DFT results

rev-vdW-DF2 run on SnGeS2, nanosheet, uniaxial strain of -0.75% in the sheet plane, transverse to the shortest primitive vector finished: ionisation energy = 5.01 eV
DFT-r2SCAN run on tantalum(IV) sulfide, nanosheet, both in-plane lattice constants changed by +1% (remark: without LO-TO splitting) finished: highest Γ-point phonon frequency = 396 cm-1
DFT-PBEsol run on monoclinic Sn3MgO4 [Cm, monoclinic], at a pressure of 5 GPa finished: mass density = 6.107 g/cm3, average distance from each atom to its closest neighbor = 2.035 Å, mean distance between the tin site and the 4 closest atoms = 2.323 Å
Tersoff (force field) run on GeSi3 [P-4m2], +3% biaxial strain in the (100) plane, other dimensions held (remark: without LO-TO splitting) finished: highest Γ-point phonon frequency = 484 cm-1; vs experimental value: Si0.75Ge0.25 (diamond-type random alloy, Fd-3m): highest zone-centre phonon 502 cm⁻¹ (film, 300 K, Raman scattering)
DFT-PBEsol run on rhombohedral Sn7Si9 [R3m, rhombohedral], -1.5% biaxial strain parallel to (0001) finished: (0001) out-of-plane strain = 0.888 %
DFT-PBE run on trigonal Zr2NbO6 [P-3m1, trigonal], -1% biaxial strain parallel to (11-20) finished: lattice parameter along the a axis = 3.575 Å, lattice constant c = 8.710 Å, mass density = 6.334 g/cm3, average distance from each atom to its closest neighbor = 2.166 Å, shortest Zr–X distance (X in the first shell) = 2.188 Å, longest Zr–X distance (X = first-shell neighbor) = 2.219 Å
DFT-PBE run on Sr2RuSnO6 [I4/m], -0.5% biaxial strain in the (100) plane (remark: not the ground state) finished: calculated energy gap = 0.00 eV
WC run on tetragonal GaAgY2 [P4/mmm, tetragonal], at a pressure of 3 GPa finished: mean density of states in a window of roughly ±0.2 eV centred on EF = 0.645 states/eV per atom, average vF = 3.482 10⁵ m/s
DFT-PBEsol run on rhombohedral WMoZrHf3N6 [R3, rhombohedral] finished: mean density of states in a window of roughly ±0.4 eV centred on EF = 0.399 states/eV per atom
rev-vdW-DF2 run on orthorhombic SnSiS2F2 [Pmn2_1, orthorhombic] finished: conduction-band effective mass = 0.92 m0
rev-vdW-DF2 run on cubic tungsten trisulphide [Pm-3m, cubic], -2.4% biaxial strain parallel to (111) (remark: doubtful) finished: strain energy per atom = 10.85 meV atom⁻¹
PET-OMat-S (machine-learned potential) run on trigonal AlInN2 [P3m1, trigonal], at a pressure of 1.5 GPa finished: cell volume per atom = 13.1 Å3/atom